formula  space group  system  method  remark  result  experiment
4H-silicon carbide  -  -  SevenNet-l3i5 (machine-learned potential)  -  V/N 10 Å³/atom  SiC (R3m): volume 10.36 Å³/atom (diffraction)
V5W3  Cmmm  -  HSEsol  -  density of states within about 0.2 eV of the Fermi energy 0.956 states/eV per atom  -
Ti$_{4}$CuInN$_{2}$  P$\bar{6}$m2, no. 187  -  DFT (LDA)  -  calculated band gap 0.0 eV  -
Ti$_{2}$CuAg$_{3}$  P$\bar{6}$m2, no. 187  -1.5% biaxial strain in the (11-20) plane  EAM (force field)  -  softest optical mode frequency at q = 0 (negative if unstable) -39.48 cm^-1  -
B$_{4}$CO$_{4}$  I$\bar{4}$, no. 82  -  SevenNet-l3i5+D3(BJ) (machine-learned potential)  -  V/N 7 Å³/atom  -
IrBiTe  Pca2$_{1}$, no. 29  -  PET-MAD-S 1.6 (machine-learned potential)  -  V/N 24 Å³/atom  -
Ca$_{2}$GeAl  Cmcm, no. 63  -  DFT-HSE06  without LO-TO splitting  ω$_{max}$(Γ) 322 cm^-1  -
AlInSi$_{2}$S$_{6}$  Cm, no. 8  +2.4% uniaxial strain along [100], other dimensions held  r²SCAN+D3(BJ)  -  strain energy E$_{s}$ 2.124 meV/atom; applied uniaxial stress (σ > 0 for tension) 1.261 GPa  -
Ag$_{2}$Hg$_{2}$P$_{2}$Se$_{3}$S$_{5}$  P1, no. 1  -  DFT-r2SCAN  -  mean electronic dielectric constant ε$_{∞}$ 7.240; direction-averaged n(0) 2.691  -
Ag$_{2}$HgSiSe$_{4}$  I$\bar{4}$2m, no. 121  +4.5% shear strain between [110] and [001]  PET-MAD-S 1.6 (machine-learned potential)  -  softest optical mode frequency at q = 0 (negative if unstable) 17.19 cm^-1  -
Mn3HgTe4  P1  -3% uniaxial strain along [010]  DFT-HSE06  -  calculated band gap 1.9 eV  -
bismuth niobate  C2/c, no. 15  -1% biaxial strain in the (001) plane  DFT-PBEsol  -  V/N 13 Å³/atom  unstrained BiNbO4 (P-1): volume 13.55 Å³/atom (diffraction)
CoTe$_{5}$  P2/m, no. 10  at 3 GPa  DFT-HSE06  -  calculated band gap 0.0 eV  -
sodium gallate  I$\bar{4}$2d, no. 122  -1% biaxial strain in the (100) plane  RS-DDH  -  calculated band gap 6.0 eV  -
Mg4Cd2Te3S3  P1  -  PET-OMAD-S+D3(BJ) (machine-learned potential)  -  compression modulus 49 GPa  -
SiBiTe$_{3}$  R$\bar{3}$, no. 148  -  rVV10  -  average electron effective mass 0.10 m_0  -
Y3Si2  P4/mbm  on the lattice of Sc3Si2  DFT (LDA)  -  density of states within about 0.2 eV of the Fermi energy 0.837 states/eV per atom  -
rhombohedral barium titanate  -  +0.8% biaxial strain in the (0001) plane  DFT-r2SCAN  -  softest optical mode frequency at q = 0 (negative if unstable) 161.7 cm^-1; κ$_{l}$,avg (300 K) 6.870 W/(m K); phonon thermal conductivity perpendicular to the c-axis at room temperature 7.086 W/(m K); c-axis κ$_{lat}$ at room temperature 6.439 W/(m K); mean κ$_{lat}$ of the monoisotopic crystal at room temperature 6.897 W/(m K)  unstrained BaTiO3 (P4mm): thermal conductivity 6 W/(m K) (300 K), thermal conductivity 5.5 W/(m K) (in the basal plane, 300 K, steady state), thermal conductivity 4 W/(m K) (along c, 300 K, steady state)
Cd$_{3}$HgSb$_{4}$As$_{4}$  R3m, no. 160  +4.5% biaxial strain in the (0001) plane, other dimensions held  DFT-r2SCAN  -  mean distance to the closest neighbouring atom 2.875 Å; smallest first-neighbour distance of cadmium 3.024 Å; distance from Cd to its farthest first-shell neighbor 3.365 Å  -
Fe$_{2}$Pd$_{3}$Cu  P4/mmm, no. 123  -  DFT-PBEsol  -  V/N 13 Å³/atom  -
BiNbBaO6  P312, trigonal  -  PET-MAD-S 1.6+D3(BJ) (machine-learned potential)  -  V/N 16 Å³/atom  -
Ba2FHI2  P-4m2  -0.8% [110] uniaxial strain  DFT-r2SCAN  -  V/N 29 Å³/atom  -
molybdenum phosphide  P$\bar{6}$m2, no. 187  +2.25% shear strain between [11-20] and [1-100]  PBEsol+DMFT  -  largest long-lived d-shell local moment in the paramagnetic state 0.000 μB; maximum instantaneous local moment of a d shell 1.715 μB; m*/m$_{band}$ 1.090  -
La4Sc  I4/m  -  DFT-PBEsol  -  density of states within about 0.2 eV of the Fermi energy 1.573 states/eV per atom; polycrystalline shear modulus in the Voigt-Reuss-Hill approximation 19.39 GPa; Hill-averaged Young's modulus 48.25 GPa; elastic tensor component C$_{11}$ 52.24 GPa; elastic tensor component C$_{12}$ 19.96 GPa; elastic tensor component C$_{13}$ 22.50 GPa  -
Al$_{2}$Ge$_{4}$O$_{11}$  P$\bar{1}$, no. 2  -  SCAN+rVV10  -  average electron effective mass 0.42 m_0  -
AgCd$_{2}$InO$_{4}$  I$\bar{4}$2m, no. 121  -  DFT-r2SCAN  -  density 6.518 g/cm³; mean distance to the closest neighbouring atom 2.131 Å; length of lattice vector a 5.169 Å; unit-cell edge length c 9.755 Å; average of the 4 shortest interatomic distances from the Cd site 2.195 Å  -
GaB$_{3}$As$_{2}$PSb  Cm, no. 8  -  DFT-PBEsol  -  E$_{f}$ 0.1 eV atom⁻¹  -
MoPt$_{2}$Cu  P4/mmm, no. 123  -  DFT-PBEsol  -  compression modulus 255 GPa  -
NiAs-type IrSb  -  +2.4% uniaxial strain along [1-100]  DFT-PBEsol  -  softest optical mode frequency at q = 0 (negative if unstable) 32.41 cm^-1  -
CsZnSb  R3m, no. 160  -  DFT-PBEsol  -  softest optical mode frequency at q = 0 (negative if unstable) 39.34 cm^-1; κ$_{l}$,avg (300 K) 1.399 W/(m K); phonon thermal conductivity perpendicular to the c-axis at room temperature 1.736 W/(m K); c-axis κ$_{lat}$ at room temperature 0.724 W/(m K); mean κ$_{lat}$ of the monoisotopic crystal at room temperature 1.422 W/(m K)  -
ScTi$_{2}$Si$_{2}$  P4/mbm, no. 127  -  DFT (LDA)  -  E$_{f}$ -0.8 eV atom⁻¹  -
Ba$_{4}$SbBiO  I4mm, no. 107  -  DFT-PBEsol  -  directionally averaged hole effective mass (harmonic mean) 0.192 m_0; polycrystalline shear modulus in the Voigt-Reuss-Hill approximation 19.18 GPa; Hill-averaged Young's modulus 48.44 GPa; elastic tensor component C$_{11}$ 64.05 GPa; elastic tensor component C$_{12}$ 22.94 GPa  -